Comparing methods with experiment: volume

C4H4IN3 (Cmce): measured: 12.66 Å³/atom (295 K, diffraction) | calculated: r2SCAN+rVV10 11.92 Å³/atom
HoRhIn (P-62m): measured: 20.72 Å³/atom (diffraction) | calculated: DFT-r2SCAN 20.76 Å³/atom; DFT-PBEsol 20.25 Å³/atom
Sr2Ti6O13 (C2/m): measured: 12.38 Å³/atom (diffraction) | calculated: r2SCAN+U+rVV10 12.26 Å³/atom; DFT-r2SCAN 12.24 Å³/atom; r2SCAN+U 12.39 Å³/atom
C13H6O4S5 (Cm): measured: 13.71 Å³/atom (293 K, diffraction) | calculated: r2SCAN+rVV10 12.93 Å³/atom
Rb2BaPt2(CN)8 (P4/mmm): measured: 20.13 Å³/atom (298 K, diffraction) | calculated: DFT-r2SCAN 20.29 Å³/atom; DFT-HSE06 21.01 Å³/atom
CH3O3 (P21/c): measured: 8.73 Å³/atom (100 K, diffraction) | calculated: r2SCAN+rVV10 8.18 Å³/atom; rVV10 8.247 Å³/atom; r2SCAN+D3(BJ) 8.002 Å³/atom; r2SCAN+D3(BJ)-ATM 8.067 Å³/atom; HSE06+D3 8.211 Å³/atom
C16H12CdN10O6 (P-1): measured: 11.40 Å³/atom (293 K, diffraction) | calculated: r2SCAN+rVV10 10.52 Å³/atom
KScS2 (R-3m): measured: 22.76 Å³/atom (292 K, diffraction) | calculated: DFT-PBEsol 22.26 Å³/atom; DFT-HSE06 23.01 Å³/atom; SOGGA 22.13 Å³/atom; DFT-r2SCAN 23 Å³/atom; DFT-PBE 23.29 Å³/atom
CuCrO2 (R-3m): measured: 10.91 Å³/atom (diffraction) | calculated: vdW-DF2 11.81 Å³/atom; PBE0 10.92 Å³/atom; DFT-PBEsol 10.44 Å³/atom; DFT-r2SCAN 10.82 Å³/atom; AM05 10.48 Å³/atom
KCrUO6 (P21/c): measured: 15.29 Å³/atom (293 K, diffraction) | calculated: r2SCAN+U 15.6 Å³/atom
Li2WO3(TeO3) (P21/c): measured: 12.21 Å³/atom (293 K, diffraction) | calculated: PBE0 12.28 Å³/atom; DFT-HSE06 12.25 Å³/atom; DFT (LDA) 11.39 Å³/atom; RPBE 13.51 Å³/atom; DFT-r2SCAN 12.21 Å³/atom
Hg(ClO3)(OH) (Pbcm): measured: 13.60 Å³/atom (170 K, diffraction) | calculated: r2SCAN+rVV10 13.41 Å³/atom
Rb2CaH4 (I4/mmm): measured: 21.57 Å³/atom (diffraction); 21.43 Å³/atom (diffraction) | calculated: DFT-PBE 21.58 Å³/atom; DFT-HSE06 21.39 Å³/atom; SevenNet-0 (machine-learned potential) 21.5 Å³/atom; DFT-PBEsol 20.52 Å³/atom; DFT-r2SCAN 21.2 Å³/atom
rock-salt DySb: measured: 29.12 Å³/atom (diffraction) | calculated: DFT-r2SCAN 29.59 Å³/atom; r2SCAN+rVV10 29.27 Å³/atom
MnPO4·H2O (C2/c): measured: 9.76 Å³/atom (diffraction); 9.05 Å³/atom (4 K, diffraction) | calculated: DFT-r2SCAN 9.88 Å³/atom; r2SCAN+U+rVV10 9.72 Å³/atom; r2SCAN+U 9.9 Å³/atom
α-ZrSi (Pnma): measured: 17.41 Å³/atom (diffraction) | calculated: DFT-r2SCAN 17.66 Å³/atom; PBE+D2 17.32 Å³/atom; DFT-PBE 17.76 Å³/atom; PBE0 17.46 Å³/atom; DFT-PBEsol 17.3 Å³/atom